Computed values

At the HSE06 level, zinc diphosphide in Pna2₁, No. 33 shows a theoretical band gap of 2.2 eV. When ZnP2 (P41212) is measured, the band gap is 2.14 eV (300 K, indirect absorption edge). At the TM level, MoRh₂Zn intermetallic in P4/mmm, No. 123 shows a theoretical band gap of 0.0 eV. According to HSEsol, the (110) surface plane of CrMnAl₂ intermetallic in P4mm, No. 99 (8.2 Å thick) has a theoretical band gap of 0.0 eV. According to HSE06, HfSnZnN in Cmcm has a theoretical band gap of 0.0 eV. At the HSE06 level, the (100) surface plane of Mg₂AuGaSe₄ (magnesium gold gallium selenide) in I4̄2m, No. 121 (14.8 Å thick) shows a theoretical band gap of 2.0 eV. At the HSE06 level, Nb4VIr5 in P4/mmm shows a theoretical band gap of 0.0 eV. According to HSE06, vacancy-ordered double perovskite Rb2HfCl6 in Fm-3m has a theoretical band gap of 5.6 eV. According to PBEsol, CoPd₃ intermetallic in P4/mmm, No. 123 has a theoretical band gap of 0.0 eV. At the GW (G₀W₀@PBEsol) level, ordered In₀.₈Ga₀.₂P in I4̄, No. 82 shows a theoretical band gap of 1.4 eV. Measurements on In0.8Ga0.2P (alloy, F-43m) find a band gap of 1.54 eV (single crystal, 300 K, direct, absorption). At the PBEsol+DMFT level, Mn₂CoAl intermetallic in P4mm, No. 99 shows a theoretical band gap of 0.0 eV. At the HSE06 level, the (11-20) surface of C40 TiSi2 in P6222 (6.2 Å film) shows a theoretical band gap of 0.0 eV. When bulk TiSi2 (ε) is measured, the band gap is 0 eV (metallic, no gap). According to HSE06, the (11-20) surface of LiUO3 in R3c (8.1 Å film) has a theoretical band gap of 3.0 eV. According to r2SCAN, Zn₇S₃Se₄ in Imm2, No. 44 has a theoretical band gap of 2.0 eV. According to PBEsol+SOC, copper(II) oxide in P4₂/mmc, No. 131 has a theoretical band gap of 0.0 eV. At the PBEsol level, CsSr₂O₆I in R3, No. 146 (remark: doubtful: two programs disagree under PBEsol) shows a theoretical band gap of 2.4 eV. At the HSEsol level, KHBr₂ in P6₃/mmc, No. 194 shows a theoretical band gap of 5.6 eV. According to sX-LDA, a sheet of InRhBr6 in C2 (2 layers) has a theoretical band gap of 3.1 eV. At the HSE06 level, the (100) surface of SrMg2Zn2 in I4/mmm (8.8 Å film) shows a theoretical band gap of 0.0 eV. According to r2SCAN+D3(BJ), Sr3CaPd4Cu2Ge6 in Cm has a theoretical band gap of 0.0 eV. At the PBEsol level, the (101̄0) surface plane of ScV₂B₆ (scandium vanadium boride) in P6/mmm, No. 191 (13.6 Å thick) shows a theoretical band gap of 0.0 eV. At the PBEsol level, a thin film exposing the (100) face of Fe₄Pt₂Pd₂Ni intermetallic (≈11-Å-thick layer, indices in the ordered crystal's lattice basis) shows a theoretical band gap of 0.0 eV. According to PBEsol, the (101̄1) surface plane of Ti₁₀Sn₇ intermetallic in P3̄1m, No. 162 (8.7 Å thick) has a theoretical band gap of 0.0 eV. At the HSEsol level, the (010) surface plane of BaMg₂S₃ (barium magnesium sulfide) in Immm, No. 71 (7.7 Å thick) shows a theoretical band gap of 2.5 eV. At the HSE06 level, Cs₄RbCuSb₂ (cesium rubidium copper antimonide) in R3̄m, No. 166 shows a theoretical band gap of 1.3 eV. At the HSE06 level, SrNiS₂O in Cmcm, No. 63 shows a theoretical band gap of 0.0 eV. According to HISS, Zr2Ni2GeSb in I-42d has a theoretical band gap of 0.0 eV. According to r2SCAN+SOC, ordered Hf₀.₂₅Zr₁.₇₅N in P3m1, No. 156 has a theoretical band gap of 0.0 eV. According to HSE06, the (100) surface plane of NbPd₇ intermetallic in I4/mmm, No. 139 (5.9 Å thick) has a theoretical band gap of 0.0 eV. According to HISS+SOC, the (001) Sn₃AsTe₂ surface in C2/m, No. 12 (13.1 Å thick) has a theoretical band gap of 0.0 eV. According to r2SCAN, the (001) surface plane of NbSi (niobium silicide) in P2₁3, No. 198 (5.0 Å thick) has a theoretical band gap of 0.0 eV. At the r2SCAN level, Hf2Co7NiGa6 in Fmm2 shows a theoretical band gap of 0.0 eV. According to HISS, VSn intermetallic in P6/mmm, No. 191 has a theoretical band gap of 0.0 eV.